DFT results

| Compound | Space group | Functional | V/N [Å3/atom] | measured |
|---|---|---|---|---|
| NbTi2Mo | Fm-3m | r²SCAN | 16.4 | - |
| Ti2S | P63/mmc | r2SCAN+SOC | 16.1 | Ti2S (Pnnm): volume 14.72 Å³/atom (diffraction) |
| Al3P2As | P-4m2 | PET-OMat-S (machine-learned potential) | 21.7 | - |
| Na2KAs | Fm-3m | DFT-LDA | 23.1 | - |